Simulation summary

Al2 As2 Ga3 P3 (R3m), (11$\bar{2}$0) surface plane, 5.8 Å thick film by DFT-LDA -> ionization energy 5.5 eV
As1 Be1 Li1 (P4/nmm), substitutional Ge impurity at the As site ($\mathrm{Ge_{As}}$), 1 out of 8 by r2SCAN meta-GGA -> calculated widest gap near the Fermi level 1.103 eV, calculated gap between filled and empty levels 0.000 eV
B1 AlN, (110) surface plane, 5.7 Å thick film by PBE+D3(BJ) -> calculated smallest direct gap 0.808 eV; vs experiment: AlN (F-43m): smallest direct gap = 5.93 eV (film, spectroscopic ellipsometry)
Al4 La1 Ti1 (P6/mmm), (11$\bar{2}$0) surface plane, 6.7 Å thick film by GGA-PBEsol -> surface energy 1.3 J/m²
CdHg2Te3 (Cm), Zn substituting for Cd, 1 in 5 by PBE0 -> calculated widest gap near the Fermi level 1.282 eV, calculated gap between filled and empty levels 1.282 eV
C (R$\bar{3}$m) by HSE03 -> calculated gap between filled and empty levels 0.000 eV
Zr$_{2}$CAl MAX phase, (10$\bar{1}$0) surface plane, 5.7 Å thick film by PET-OMAD-S (machine-learned potential) -> surface energy 2.1 J/m²
Cu1 O2 Zn1 (P3m1), substitutional Y impurity at the Cu site ($\mathrm{Y_{Cu}}$), Y doping level: 25% by r2SCAN meta-GGA (remark: doubtful) -> density of states within about 0.4 eV of the Fermi level 0.487 states/eV per atom